SSeW (P3̄m1), +1.2% uniaxial strain along [1-100] by GW (G0W0@PBE) → calculated Eg 1.11 eV; vs measured: SSeW (P3m1): optical gap = 1.89 eV (film, 1 layer, 4 K, reflectance contrast and photoluminescence)
Cl₃CsPb (I4/mcm), on the lattice of CsPbBr3 by HSE06@PBE → calculated Eg 3.28 eV